First-principles data

CuNb3O8 (P21/c), on the r2SCAN structure | DD-r²SCANH with spin-orbit coupling | calculated band gap 1.57 eV [expt.: band gap = 1.3 eV (300 K)]
Ga₄SnS₇ (Pc) | HSE06 hybrid DFT | calculated band gap 3.19 eV [expt.: band gap = 3.1 eV]